First-principles data

Task: estimate the LDA result for In$_{3}$As$_{2}$Sb (100) [I$\bar{4}$m2, no. 119] (thickness t = 6.6 Å).
Answer: ionization potential (IP) 4.82 eV

Task: estimate the GGA-PBEsol result for rutile HfO$_{2}$ (001) [P4$_{2}$/mnm, no. 136] (thickness t = 4.8 Å).
Answer: ionization potential (IP) 4.74 eV

Q: What does r²SCAN give for a two-dimensional crystal of PtSnS$_{4}$ [C2/m, no. 12] (2L)?
A: The ionization potential (IP) is 6.35 eV.

Task: estimate the LDA result for a sheet of BiSbSe3 [R3m] (2 layers).
Answer: ionization potential (IP) 5.55 eV

Task: estimate the PBE+D3(BJ) result for a two-dimensional crystal of Sn$_{4}$Se$_{3}$S$_{5}$ [Cm, no. 8] (thickness 1 layer) (remark: doubtful).
Answer: ionization potential (IP) 6.28 eV

Q: What does GGA-PBE give for a two-dimensional crystal of MoWO$_{6}$ [Pm, no. 6] (thickness 1 layer) (remark: doubtful)?
A: The ionization potential (IP) is 8.11 eV.

Q: What does PBE+D3(BJ) give for a two-dimensional crystal of ZnCdCl$_{4}$ [C2/m, no. 12] (2L)?
A: The ionization potential (IP) is 7.85 eV.

Q: What does LDA give for a two-dimensional crystal of H$_{4}$CdZnO$_{4}$ [P2/m, no. 10] (2L)?
A: The ionization potential (IP) is 4.21 eV.

Task: estimate the LDA result for a two-dimensional crystal of orthorhombic GeS [Pnma, no. 62] (thickness 1 layer).
Answer: ionization potential (IP) 4.73 eV
Experiment gives GeS (orthorhombic (GeS-type, Pnma)) an ionisation energy of 5.7 eV (photoemission).

Task: estimate the revPBE result for Ta$_{2}$O$_{5}$ (010) [Cmmm, no. 65] (thickness t = 6.6 Å).
Answer: ionization potential (IP) 5.21 eV

Task: estimate the RPBE+D3 result for AlInPAs (11$\bar{2}$0) [R3m, no. 160] (thickness t = 4.1 Å).
Answer: ionization potential (IP) 5.49 eV

Task: estimate the vdW-DF-C09 result for beta-TaNO (001) [P2$_{1}$/c, no. 14] (thickness t = 7.7 Å).
Answer: ionization potential (IP) 6.75 eV